crystal & symmetry & system & functional & result & expt. \\
\hline
SiCoGe & P-62m & - & DFT-PBEsol & D(E) averaged from about 0.2 eV below to about 0.2 eV above EF 0.706 states/eV per atom & - \\
CrAu4 & I4/m & on the lattice of TiAu4 & DFT-PBEsol & D(E) averaged from about 0.2 eV below to about 0.2 eV above EF 0.510 states/eV per atom; near-EF spin polarization 29.77 %; largest local magnetic moment (spin contribution) 3.513 μ_B & unstrained CrAu4 (Au4X structure, I4/m): ordered moment 3.2 μB (for Cr, literature magnetic measurement) \\
RuNiSnSi & Pmn21 & - & DFT-PBEsol & D(E) averaged from about 0.2 eV below to about 0.2 eV above EF 0.444 states/eV per atom & - \\
CoCuSi2 & Pmn21 & -2.25% biaxial strain in the (100) plane & MS2 & D(E) averaged from about 0.2 eV below to about 0.2 eV above EF 0.332 states/eV per atom & - \\
Ta2NbMoP4 & P3m1 & +4.5% biaxial strain in the (0001) plane, other dimensions held & AM05 & D(E) averaged from about 0.2 eV below to about 0.2 eV above EF 0.320 states/eV per atom; strain energy 74.08 meV per atom; direction-averaged in-plane stress σip (positive for tension) 16.08 GPa & - \\
Ca2P & R-3m & -1.5% biaxial strain in the (0001) plane, other dimensions held & WC & D(E) averaged from about 0.2 eV below to about 0.2 eV above EF 0.596 states/eV per atom; ⟨vF⟩ 3.003 10⁵ m/s & - \\
CdIn2SnO6 & P-6m2 & - & DFT-r2SCAN & D(E) averaged from about 0.2 eV below to about 0.2 eV above EF 0.088 states/eV per atom & - \\
cobalt & I4/mmm & - & DFT-PBE & D(E) averaged from about 0.2 eV below to about 0.2 eV above EF 1.316 states/eV per atom; ⟨vF⟩ 3.436 10⁵ m/s; near-EF spin polarization -78.79 %; largest local magnetic moment (spin contribution) 1.752 μ_B & Co (P63/mmc): ordered moment 1.71 μB (powder, for Co) \\